{"compound": "CaScZnGa", "space_group": "F-43m", "method": "DFT (LDA)", "formation enthalpy [eV/atom]": -0.41}
{"compound": "Sn2GeSi7", "space_group": "R3m", "method": "MACE-MPA-0 (machine-learned potential)", "formation enthalpy [eV/atom]": 0.11}
{"compound": "CuZrSn", "space_group": "P6_3mc", "method": "DFT-r2SCAN", "formation enthalpy [eV/atom]": -0.43}
{"compound": "NaAlS2", "space_group": "R3m", "method": "DFT-r2SCAN", "formation enthalpy [eV/atom]": -1.37}
{"compound": "Mo4Cu3Pt", "space_group": "Cmm2", "method": "PET-OMat-S (machine-learned potential)", "formation enthalpy [eV/atom]": 0.09}
{"compound": "Nb3RuCN2", "space_group": "Imm2", "method": "DFT-HSE06", "formation enthalpy [eV/atom]": -0.65}
{"compound": "TiGa", "space_group": "P4/mmm", "method": "DFT-r2SCAN", "formation enthalpy [eV/atom]": -0.08}
{"compound": "CsK2Au3Bi2", "space_group": "R-3m", "method": "r2SCAN+SOC", "formation enthalpy [eV/atom]": -0.44}
{"compound": "Ta4C2Se2TeS", "space_group": "Cm", "method": "r2SCAN+rVV10", "formation enthalpy [eV/atom]": -0.90}
{"compound": "KNa2VSe4", "space_group": "I-42m", "method": "r2SCAN-L", "formation enthalpy [eV/atom]": -1.09}
{"compound": "LiSrSb", "space_group": "P4/nmm", "method": "GAM", "formation enthalpy [eV/atom]": -0.56}
{"compound": "Ca2AuPd", "space_group": "P4/mmm", "method": "DFT-HSE06", "formation enthalpy [eV/atom]": -0.75}
{"compound": "Lu2N", "space_group": "R-3m", "method": "rVV10", "formation enthalpy [eV/atom]": -1.15}
{"compound": "WRh5Al4", "space_group": "P4/mmm", "method": "OFR2", "remark": "doubtful: it includes the strain energy of another functional's geometry", "formation enthalpy [eV/atom]": -0.87}
{"compound": "TaB2", "space_group": "P6_3/mmc", "measured": "TaB2 (P6/mmm): formation enthalpy = -194.7 kJ/mol (298 K, calorimetry)", "method": "RPA@r2SCAN", "formation enthalpy [eV/atom]": -0.69}
{"compound": "ZrZnAg", "space_group": "P4/nmm", "method": "DFT-HSE06", "formation enthalpy [eV/atom]": -0.12}
{"compound": "TaRh", "space_group": "Pmma", "method": "PBEsol+SOC", "formation enthalpy [eV/atom]": -0.45}
{"compound": "Nb5Cu", "space_group": "Cmmm", "method": "PET-OMat-S (machine-learned potential)", "formation enthalpy [eV/atom]": 0.06}
{"compound": "GeO2", "space_group": "Pna2_1", "measured": "GeO2 (phase not stated): formation enthalpy = -580 kJ/mol (298 K)", "method": "DFT-r2SCAN", "formation enthalpy [eV/atom]": -1.77}
{"compound": "Cs2Ag2TiSe4", "space_group": "C222", "method": "DFT (LDA)", "remark": "doubtful: it includes the strain energy of another functional's geometry", "formation enthalpy [eV/atom]": -0.93}
{"compound": "TiRu2", "space_group": "Cmmm", "method": "rVV10", "remark": "doubtful: it includes the strain energy of another functional's geometry", "formation enthalpy [eV/atom]": -0.23}
{"compound": "MgPdTe", "space_group": "F-43m", "method": "MS2", "remark": "doubtful: it includes the strain energy of another functional's geometry", "formation enthalpy [eV/atom]": -0.70}
{"compound": "InGaSTe", "space_group": "P-3m1", "method": "vdW-DF3-opt2", "formation enthalpy [eV/atom]": -0.37}
{"compound": "Sn5Se4Te", "space_group": "Immm", "method": "SCAN+rVV10", "remark": "doubtful: it includes the strain energy of another functional's geometry", "formation enthalpy [eV/atom]": -0.33}